How well do first-principles methods describe CePd2As2 (I4/mmm)?

### Net moment
| source | value | notes |
|---|---|---|
| measured | 0.4 μB | saturation moment per atom, tetragonal ThCr2Si2-type, single crystal, in a saturating field, 2 K, isothermal magnetisation |
| DFT (r2SCAN) | 0.18 μB/atom | calculated |